Calculated properties

According to PBE0@PBE, an isolated sheet of MgSn3O4 (space group I4mm) (1L) has a calculated band gap of 4.15 eV. According to HSE06, an isolated sheet of Bi2TeSe2 (space group C2/m) (1L) has a calculated band gap of 1.37 eV. Measurements on bulk Bi2TeSe2 (alloy, R-3m) find a band gap of 0.25 eV (ARPES at 10-80 K). According to PBEsol, the (110) surface of BeO (space group P42/mnm) (8.2 Å film) (remark: doubtful: the cell's symmetry or starting geometry may have kept it from a lower structure) has a calculated band gap of 1.63 eV. In experiments on bulk BeO (P63mc), the band gap is 10.6 eV. At the WC level, a (001) slab of B1 potassium chloride (slab thickness = 9.4 Å) shows a calculated band gap of 5.16 eV. Experimentally, bulk KCl (rock-salt, Fm-3m) has a band gap of 8.5 eV (approximate). According to PBE+D3, a sheet of CuInP2Se6 (space group P-31c) (2 layers) has a calculated band gap of 0.81 eV. According to PBE+D3(BJ), wurtzite gallium(III) arsenide (space group P6_3mc) has a calculated band gap of 0.35 eV. In experiments on GaAs (sphalerite, F-43m), the band gap is 1.42 eV (298 K). At the HSEsol level, the (001) surface of diamond-cubic Ge (space group Fd-3m) (5.8 Å film, hydrogen-capped) shows a calculated band gap of 2.52 eV. At the rev-vdW-DF2 level, an isolated sheet of beta-magnesium dichloride (space group P-3m1) (N = 2 layers) shows a calculated band gap of 5.77 eV. In experiments on bulk MgCl2 (R-3m), the band gap is 7.5 eV (estimated from Cl K X-ray emission and absorption spectra). At the PBE0@PBE level, a sheet of alpha-SnSe (space group Pnma) (2 layers) shows a calculated band gap of 1.85 eV. As measured, SnSe (alpha phase, Pnma) has a band gap of 1.4 eV (few layers, film, 6 layers, 4.2 K, scanning tunneling spectroscopy). According to HSE06, monoclinic Cr3Te4 has a calculated band gap of 0.00 eV. At the HSE06 level, a sheet of GeBi2Te4 (space group R-3m) (2 layers) shows a calculated band gap of 0.98 eV. As measured, bulk GeBi2Te4 (R-3m) has a band gap of 0.18 eV. According to PW91, a (11-20) slab of Ge4Si3C (space group P3m1) (slab thickness = 3.8 Å) has a calculated band gap of 0.50 eV. At the PBEsol level, HgAl2Se4 (space group C2) shows a calculated band gap of 1.45 eV. According to HSE06@PBE, a thin (110)-oriented layer of sodium selenide (approximately 10 Å thick) has a calculated band gap of 2.85 eV. According to RPBE, a (001) slab of NaCl-type lutetium mononitride (slab thickness = 11.9 Å) (remark: doubtful: the gap is so narrow that the bands may be crossed or inverted) has a calculated band gap of 0.07 eV. Measurements on bulk LuN (rock-salt, Fm-3m) find a band gap of 1.55 eV. At the PBE level, a (100) slab of ordered Ge0.5Si0.5O2 (space group P-42_1m) (slab thickness = 4.3 Å) shows a calculated band gap of 3.18 eV. According to r2SCANh, ordered AlSb0.75As0.25 (space group P-43m) has a calculated band gap of 1.63 eV. At the PBEsol level, a (110) slab of Ti4AgCu (space group P4/mmm) (slab thickness = 8.2 Å) shows a calculated band gap of 0.00 eV. At the vdW-DF-cx level, LaPdGa3 (space group I-4m2) shows a calculated band gap of 0.00 eV. At the LDA level, a (001) slab of indium bismuthide (space group P4/nmm) (slab thickness = 19.6 Å) shows a calculated band gap of 0.00 eV. According to LDA, the (110) surface of chalcopyrite CdGeAs2 (space group I-42d) (6.3 Å film) has a calculated band gap of 0.31 eV. Experimentally, bulk CdGeAs2 (I-42d) has a band gap of 0.53 eV. At the HSE06@PBE level, MgZn2Te3 (space group P3m1) shows a calculated band gap of 2.16 eV. At the r2SCAN+rVV10 level, In4AsPN2 (space group P-42m) shows a calculated band gap of 0.00 eV. According to HSE06@PBE, an isolated sheet of Hf3S4Se2 (space group C2/m) (1L) has a calculated band gap of 1.62 eV.